Crystal, Symmetry, Case, experimental value, Method, Remark, Highest zone-center phonon frequency [cm⁻¹]
Pb2SnI6, P-3m1, +1.5% biaxial strain in the (0001) plane, -, rVV10, without LO-TO splitting, 132
Sr2HfTiO6, "Pmm2, No. 25", -, -, MACE-MPA-0 (machine-learned potential), without LO-TO splitting, 776
GaAlPSb, "R3m, No. 160", -, -, PBE, without LO-TO splitting, 362
Ca2PbZrO6, "Fm-3m, No. 225", -, -, MACE-MPA-0 (machine-learned potential), without LO-TO splitting, 795
WGe2O6, C222, -, -, PET-OMat-S (machine-learned potential), without LO-TO splitting, 1032
antiperovskite Ca3PbO, -, -, -, PBE+D3, without LO-TO splitting, 300
Ge2ZrNbO6, "Pmm2, No. 25", -, -, MACE-MPA-0 (machine-learned potential), without LO-TO splitting, 757
AlN, -, "nanosheet, ε_biax = +0.8% in plane", -, PBE, without LO-TO splitting, 826
GeSi7, "Amm2, No. 38", -, -, Tersoff (force field), without LO-TO splitting, 528
TaWCN, "R3m, No. 160", -, -, SevenNet-0 (machine-learned potential), without LO-TO splitting, 584
MoS2, -, nanosheet, -, MACE-MPA-0 (machine-learned potential), without LO-TO splitting, 449
SiO2, P6222, -, "SiO2 (rutile (stishovite), P42/mnm): highest zone-centre phonon 967 cm⁻¹ (Raman scattering)", PBEsol, without LO-TO splitting, 1179
PbCu2O2, "I4_1/amd, No. 141", -, -, MACE-MPA-0 (machine-learned potential), without LO-TO splitting, 574
Au2HgGeS4, I-42m, -, -, MACE-MPA-0 (machine-learned potential), without LO-TO splitting, 294
CuAu-I ordered InGaAs2, "P-4m2, No. 115", -, -, revPBE, without LO-TO splitting, 225
GaVC2, "P6_3mc, No. 186", -, -, PBE, without LO-TO splitting, 856
AlSi2NbO8, I-4m2, -, -, PBE, without LO-TO splitting, 1013
SnSi3, Fmm2, +5.4% shear strain between [100] and [001], -, LDA, without LO-TO splitting, 483
B2 PdIn, -, -, -, LAK, without LO-TO splitting, 112
Nb2CN, "P4/mmm, No. 123", -, -, PBEsol, without LO-TO splitting, 556
Cu3Au-type PaIr3, -, -2.4% biaxial strain parallel to (001), -, r2SCAN, without LO-TO splitting, 183
HgMgSeTe, Pmm2, -, -, SevenNet-l3i5 (machine-learned potential), without LO-TO splitting, 246
InAlAsBi, Pmm2, -, -, PBE+D3, without LO-TO splitting, 309
CsCl-type LiHg, "Pm-3m, No. 221", keeping the LiIn lattice, -, r2SCAN, without LO-TO splitting, 237
rock-salt VC, Fm-3m, -, -, optB88-vdW, without LO-TO splitting, 530
ZrMoN2, "P3m1, No. 156", -, -, PET-OMat-S (machine-learned potential), without LO-TO splitting, 523
Al4PAs3, "R3m, No. 160", -, -, PBEsol, without LO-TO splitting, 431
TiMoS4, P-6m2, -, -, PBE+D3(BJ), without LO-TO splitting, 446
CdZn3O4, "P3m1, No. 156", -, -, MACE-MPA-0 (machine-learned potential), without LO-TO splitting, 543
InBNSb, "P3m1, No. 156", -, -, r2SCAN, without LO-TO splitting, 842
AlB5As6, "Amm2, No. 38", -, -, GFN1-xTB (tight binding), without LO-TO splitting, 947
InGaAlAs3, Cm, -, -, PET-OMat-S+D3(BJ) (machine-learned potential), without LO-TO splitting, 350